First-principles data

When ScAlTaNbO$_{8}$ [P2, no. 3] is calculated with MACE-MPA-0 (machine-learned potential), the incompressibility is 184 GPa.

We ran r2SCAN on a neutral As vacancy in Ga$_{2}$NAs [P3m1, no. 156] (36-atom cell) and found that its D(E) averaged from about 0.4 eV below to about 0.4 eV above E$_{F}$ is 0.126 states/eV per atom.

We ran r2SCAN+D3(BJ) on Hf$_{4}$TiS$_{2}$Se$_{8}$ [P3m1, no. 156] and found that its D(E) averaged from about 0.4 eV below to about 0.4 eV above E$_{F}$ is 0.085 states/eV per atom.

When ordered Nb$_{0.5}$Ta$_{0.5}$C [P4/mmm, no. 123] is calculated with revPBE, the D(E) averaged from about 0.2 eV below to about 0.2 eV above E$_{F}$ is 0.335 states/eV per atom and the mean Fermi velocity ⟨v$_{F}$⟩ is 8.673 10⁵ m/s.

We ran SevenNet-l3i5+D3(BJ) (machine-learned potential) on HfSSe [P$\bar{3}$m1, no. 164] and found that its E$_{form}$ is -1.52 eV/atom.

We ran LDA on a slab cut parallel to the (010) plane of WRe (about 9 Å thick ({110} on the underlying cubic axes)) and found that its work function φ is 5.22 eV.

When the (110) surface of diamond cubic Si [Fd-3m] (5.8 Å film, hydrogen-capped) is calculated with HSE06, the computed E$_{g}$ is 2.22 eV. Experimentally, bulk Si (crystalline, Fd-3m) has a band gap of 1.1 eV.

We ran r2SCAN+rVV10 on a neutral H interstitial in ordered Hf$_{0.75}$Ti$_{0.25}$N [Pm$\bar{3}$m, no. 221] (32-atom cell, from the pure elements) (remark: doubtful: it includes the strain energy of another functional's geometry) and found that its defect formation energy is 1.58 eV.

We ran PBEsol on TiV$_{2}$NbO$_{8}$ [Pmmm, no. 47] and found that its E$_{form}$ is -2.66 eV/atom.

We ran B3LYP on a substitutional Bi impurity at the Te site (site 1 of 3) in WMoSTe$_{3}$ [P$\bar{3}$m1, no. 164] (1 in 18) (remark: doubtful) and found that its total magnetization of the cell is 0.500 Bohr magnetons and its maximum site-projected spin moment is 0.191 Bohr magnetons.

We ran HSE06@PBE on the (010) facet of LaLuO$_{3}$ [P2$_{1}$/m, no. 11] (7.5 Å film) (remark: doubtful: the cells may differ in a second way, such as a distortion that only some of them made, so their differences needn't come from the stated change) and found that its computed E$_{g}$ is 4.49 eV. In the lab, LaLuO3 (Pnma) shows an optical gap of 5.6 eV (at an unstated temperature, on a single crystal).

When the (001) facet of Li$_{2}$AgSn$_{2}$ [I4$_{1}$/amd, no. 141] (19.8 Å film) is calculated with PBE, the D(E) averaged from about 0.2 eV below to about 0.2 eV above E$_{F}$ is 0.378 states/eV per atom.

We ran MACE-MPA-0 (machine-learned potential) on CuPt-ordered InGaAs2 [R3m] and found that its atomic volume is 26.8 Å^3/atom.

When a slab cut parallel to the (0001) plane of Al$_{2}$O$_{3}$ (about 9 Å thick) is calculated with r2SCAN, the computed E$_{g}$ is 5.69 eV.

When InGa$_{3}$Al$_{2}$P$_{6}$ [C2, no. 5] is calculated with PBEsol, the direction-averaged hole mass m$_{h}$ (harmonic mean) is 0.248 mₑ, the Hill-averaged shear modulus G$_{H}$ is 46.07 GPa, the polycrystalline Young's modulus (Hill) is 116.4 GPa, the ν$_{VRH}$ is 0.264, the Vickers hardness H$_{V}$ from an empirical formula is 6.957 GPa and the longitudinal acoustic velocity (polycrystalline average) is 6.220 km/s.

We ran LDA on a nanosheet of InSbSe$_{3}$ and found that its ionization potential is 5.61 eV.

When marcasite-type OsP$_{2}$ [Pnnm, no. 58] is calculated with PBEsol, the atomic volume is 14.6 Å^3/atom. Experimentally, it has a volume of 14.64 Å³/atom (diffraction).

When the (11$\bar{2}$0) facet of A7 Sb (17.5 Å film) is calculated with LDA, the D(E) averaged from about 0.2 eV below to about 0.2 eV above E$_{F}$ is 0.342 states/eV per atom.

We ran PBE+D3(BJ) on a sheet of ZrNBr [Pmmn] (1 layer) and found that its ionization potential is 6.41 eV.

We ran vdW-DF-C09 on a substitutional In impurity at the Zn site in ZnCr$_{2}$S$_{4}$ [I4$_{1}$/amd, no. 141] (1 in 4) (remark: doubtful: the moment doesn't fit the electron count, so bands are partly filled on this k-mesh) and found that its total magnetization of the cell is 23.11 Bohr magnetons and its maximum site-projected spin moment is 2.962 Bohr magnetons.

We ran GFN1-xTB (tight binding) on GeSi3 [P1] and found that its computed widest gap in the density of states around E$_{F}$ is 0.482 eV and its computed ε(lowest unoccupied) − ε(highest occupied) is 0.482 eV.

When O substituting for F (next to 1 Co) in NaCoF4 [Cmmm] (12.5% O) is calculated with LDA, the total magnetization of the cell is 7 Bohr magnetons and the maximum site-projected spin moment is 3.096 Bohr magnetons.

When the (010) facet of TiNbSi$_{4}$ [P2$_{1}$/m, no. 11] (7.1 Å film) is calculated with PBEsol, the D(E) averaged from about 0.2 eV below to about 0.2 eV above E$_{F}$ is 0.420 states/eV per atom.

When L12 TiNi$_{3}$ [Pm$\bar{3}$m, no. 221] is calculated with LDA, the D(E) averaged from about 0.2 eV below to about 0.2 eV above E$_{F}$ is 0.524 states/eV per atom and the mean Fermi velocity ⟨v$_{F}$⟩ is 1.834 10⁵ m/s.

We ran HSE06@PBE on WSeTe [P63mc] and found that its computed direct band gap is 1.744 eV.

We ran LDA+SOC on the (0001) facet of Mg$_{3}$Au [P6$_{3}$/mmc, no. 194] (17.2 Å film) (remark: doubtful: it includes the strain energy of another functional's geometry) and found that its surface formation energy is 1.01 J/m².

We ran LDA on a substitutional Bi impurity at the Sb site in InGa$_{2}$As$_{2}$Sb [P3m1, no. 156] (1 in 4) and found that its D(E) averaged from about 0.4 eV below to about 0.4 eV above E$_{F}$ is 0.055 states/eV per atom.

When a substitutional P impurity at the As site in MoAs [I4$_{1}$md, no. 109] (under +0.5% of biaxial strain in the (001) plane, 25% P) is calculated with PBEsol, the length of lattice vector a is 3.343 Å, the lattice parameter c is 11.21 Å, the average distance from the dopant site to its 6 nearest neighbors is 2.497 Å and the relative variation of the volume per atom is -1.989 %.

When Li$_{2}$Mg$_{4}$CoAu [R$\bar{3}$m, no. 166] is calculated with PBEsol, the length of lattice vector a is 4.516 Å, the lattice parameter c is 22.21 Å, the density ρ is 4.660 g cm⁻³, the mean nearest-neighbour (NN) spacing is 2.700 Å and the shortest interatomic contact is 2.660 Å.

When neutral antisite Ge on the Mo sublattice in WMoGeSi$_{3}$ [P4mm, no. 99] (24-atom cell, from the pure elements) is calculated with PET-OMat-S (machine-learned potential), the defect formation energy is 5.26 eV.

We ran PBEsol on wurtzite AlAs [P6$_{3}$mc, no. 186] and found that its length of lattice vector a is 4.011 Å and its lattice parameter c is 6.591 Å.

When TaVB$_{4}$ [Immm, no. 71] is calculated with PET-OMAD-S (machine-learned potential), the Hill-averaged shear modulus G$_{H}$ is 215.7 GPa, the polycrystalline Young's modulus (Hill) is 506.6 GPa, the highest Γ-point phonon frequency of the simulation cell is 874.6 1/cm, the ν$_{VRH}$ is 0.174, the longitudinal acoustic velocity (polycrystalline average) is 7.777 km/s and the transverse sound velocity v$_{t}$ of the polycrystalline aggregate is 4.884 km/s.